First-principles data

r2SCAN+rVV10 predicts that I$_7$Rb$_3$Zr$_2$ (No. 38) has a formation enthalpy of -1.28 eV/atom. r²SCAN predicts that C$_5$Nb$_4$Ta (No. 71) has a formation enthalpy of -0.65 eV/atom. r2SCANh gives FI$_{13}$Nb$_6$ (No. 41) a formation enthalpy of -0.83 eV/atom. r2SCAN+rVV10 gives TlP (P-3m1) a formation enthalpy of 0.05 eV/atom. r2SCAN+rVV10 gives K$_3$O$_3$Sb (No. 198) a formation enthalpy of -1.71 eV/atom. r²SCAN gives Ge$_6$Tc$_7$U$_4$ (No. 229) a formation enthalpy of -0.48 eV/atom. r²SCAN predicts that In$_5$Ta$_{18}$TlW$_{12}$ (No. 59) has a formation enthalpy of -0.06 eV/atom. r2SCANh gives Ga$_{14}$InO$_{24}$Sn (No. 1) a formation enthalpy of -2.03 eV/atom. r2SCAN0 gives AgBiF$_4$ (No. 8) (no spin) a formation enthalpy of -2.15 eV/atom. r2SCAN+rVV10 predicts that B$_2$CsIr$_2$ (No. 123) has a formation enthalpy of 0.19 eV/atom. r²SCAN gives B$_{14}$C$_{12}$N$_{13}$ (No. 147) a formation enthalpy of -0.90 eV/atom. r²SCAN predicts that BiO$_4$Ti$_2$ (No. 15) has a formation enthalpy of -2.77 eV/atom. r²SCAN predicts that B$_{10}$BiIn$_2$Sc$_7$ (No. 156) has a formation enthalpy of -0.73 eV/atom. r²SCAN gives HgMg$_{24}$O$_{32}$Zn$_7$ (No. 123) a formation enthalpy of -2.55 eV/atom. r2SCAN+rVV10 predicts that CsF$_3$K$_2$NbO$_3$Tl (No. 107) has a formation enthalpy of -2.66 eV/atom. r²SCAN gives Hf$_4$KNORbSb$_4$ (No. 123) a formation enthalpy of -1.20 eV/atom. GGA-PBEsol gives LaNiGa (Pnma) a formation enthalpy of -0.58 eV/atom. r²SCAN predicts that Al$_2$Co$_3$Si (No. 164) has a formation enthalpy of -0.53 eV/atom. r²SCAN gives Ge$_2$Ir$_2$RuTi$_2$ (No. 160) a formation enthalpy of -0.82 eV/atom. r²SCAN gives Mg$_{31}$O$_{40}$RuZn$_8$ (No. 123) a formation enthalpy of -2.62 eV/atom. r2SCAN+rVV10 gives AgCl$_4$Ga (No. 14) a formation enthalpy of -1.17 eV/atom. r²SCAN predicts that CoMoN$_2$ (No. 194) has a formation enthalpy of -0.25 eV/atom. r²SCAN gives PtZn (No. 141) a formation enthalpy of -0.45 eV/atom. r2SCAN+rVV10 predicts that Cs$_7$SbTe$_2$ (No. 36) has a formation enthalpy of -0.89 eV/atom. HSE predicts that SnGeO2F4 (P-1) has a formation enthalpy of -2.11 eV/atom. r²SCAN predicts that Au$_4$Sn$_4$Ti$_3$ (No. 121) has a formation enthalpy of -0.35 eV/atom. r²SCAN predicts that UN (R-3m) has a formation enthalpy of -1.52 eV/atom. In the lab, UN (Fm-3m) shows a formation enthalpy of -290.8 kJ/mol (298.15 K, National Bureau of Standards selected thermochemical value). r²SCAN predicts that Hf$_2$RbS$_4$ (No. 11) has a formation enthalpy of -1.83 eV/atom. r²SCAN gives KBaScPoO6 (P4/nmm) a formation enthalpy of -2.29 eV/atom. HSE gives O$_5$V$_2$ (No. 91) a formation enthalpy of -2.36 eV/atom. As measured, O5V2 (Pmmn) has a formation enthalpy of -1551 kJ/mol, or -2.296 eV/atom (powder, 298 K, standard enthalpy quoted from the CRC Handbook). r²SCAN gives CSe$_2$TlZr$_2$ (No. 164) a formation enthalpy of -1.10 eV/atom. r2SCAN+rVV10 predicts that CaCsSb (No. 129) has a formation enthalpy of -1.03 eV/atom.